When BaLu2ZnSe5 in I4/mcm is calculated with PBEsol, the elastic constant C13 is 38.58 GPa, the elastic constant C33 is 123.5 GPa, the elastic constant C44 is 26.23 GPa, the Poisson's ratio (Hill average) is 0.299, the longitudinal speed of sound in a polycrystal is 3.694 km/s and the transverse speed of sound in a polycrystal is 1.976 km/s. We ran PBEsol on SrLa2Au in P4mm and found that its volume is 32.3 Å³/atom. We ran r2SCAN on MgZnGeSe4 in I-4 and found that its hole mass (harmonic mean over directions) is 0.434 m_e, its shear modulus (Hill average) is 21.73 GPa, its Young's modulus (Hill average) is 54.85 GPa, its elastic constant C11 is 57.05 GPa, its elastic constant C12 is 30.85 GPa and its elastic constant C13 is 29.10 GPa. When Sr4HfGe3O12 in P-1 (at the lattice parameters of Ca4HfGe3O12) is calculated with PBEsol, the calculated smallest direct gap is 2.972 eV. We ran r2SCAN on BaIn2AgZn in I4mm (at the lattice parameters of BaMg2AgZn) and found that its lowest optical phonon at the zone centre (negative if imaginary) is 71.73 cm⁻¹. We ran MVS on Ga2SbTe4 in I4/m and found that its density of states within about 0.4 eV of the Fermi level is 0.518 states/eV per atom. We ran PBEsol+DMFT on Fe8In in I4/mmm and found that its largest lasting moment of a d shell in the paramagnet is 2.170 μB and its largest instantaneous moment of a d shell is 2.555 μB. When β-Mg2Si (+1.5% (110) biaxial strain) is calculated with PBEsol+D3(BJ), the volume is 20.8 Å³/atom. In experiments on unstrained Mg2Si (Fm-3m), the volume is 21.22 Å³/atom (diffraction). We ran HSE06 on SiGe in Pmma and found that its calculated smallest direct gap is 1.136 eV. We ran rVV10 on In3GaTe2Se2 in R3m (shear strain of +1.5% between the [1-100] and [11-20] directions) and found that its lowest optical phonon at the zone centre (negative if imaginary) is 18.40 cm⁻¹. When Mg2HgZnTe4 in Pmm2 (+0.8% biaxial strain in the (100) plane) is calculated with PBEsol (remark: doubtful), the mean electronic relative permittivity is 8.207 and the long-wavelength refractive index (mean over directions) is 2.865. We ran r2SCAN on MgYSn2 in P4/mmm and found that its volume is 24.7 Å³/atom. When Be2Zn3S4Se in I-4m2 is calculated with r2SCAN, the density is 3.885 g/cm³, the mean distance to the nearest neighbour is 2.247 Å, the lattice constant a is 3.691 Å, the lattice constant c is 26.44 Å and the mean distance from the Be site to its 4 nearest neighbours is 2.205 Å. When CuAgZnSiSTe3 in P1 is calculated with LAK, the calculated band gap is 0.80 eV. We ran HISS on Cr3Si-type V3Pt and found that its calculated band gap is 0.00 eV. As measured, V3Pt (Pm-3n) has a band gap of 0 eV (a metal, no gap). We ran PBEsol on LiYSe2 in P3m1 and found that its bulk modulus is 41 GPa.